{"formula": "B2 RhGa", "xc": "DFT (PBEsol)", "volume [Å³/atom]": 13.4, "measured": "volume 13.55 Å³/atom (diffraction)"}
{"formula": "CaLa5Au6", "sg": "C2/m", "case": "neutral Au vacancy (next to 6 Au, 2 Ca and 6 La), 24-atom cell", "xc": "DFT-LDA", "density of states within about 0.4 eV of the Fermi level [states/eV per atom]": 0.946}
{"formula": "BaSrHgBi2", "sg": "Cmc21", "xc": "DFT-LDA", "remark": "doubtful: it includes the strain energy of another functional's geometry", "formation energy [eV/atom]": -0.82}
{"formula": "iridium(III) fluoride (112̄0) surface", "sg": "R3̄c, no. 167", "case": "thickness t = 9.9 Å", "xc": "hybrid DFT (HSE06)", "electron affinity [eV]": 5.67}
{"formula": "In₃Al₃N₄P₂", "sg": "P1, no. 1", "case": "neutral aluminum vacancy (site 2 of 3), pure-element reservoirs, 24-atom supercell", "xc": "optB88-vdW", "remark": "doubtful: it includes the strain energy of another functional's geometry", "formation energy [eV]": 3.21}
{"formula": "Rb₃KIn₄Sb₄H₄", "sg": "R3m, no. 160", "xc": "hybrid DFT (HSE06)", "formation energy [eV/atom]": -0.34}
{"formula": "rock-salt YS", "sg": "Fm-3m", "case": "Te substituting for S, 1 in 16", "xc": "DFT (r2SCAN)", "density of states within about 0.4 eV of the Fermi level [states/eV per atom]": 0.455}
{"formula": "HfTi₂Al₄ (101) surface", "sg": "I4/mmm, no. 139", "case": "thickness t = 16.6 Å", "xc": "DFT-LDA", "density of states within about 0.2 eV of the Fermi level [states/eV per atom]": 0.895}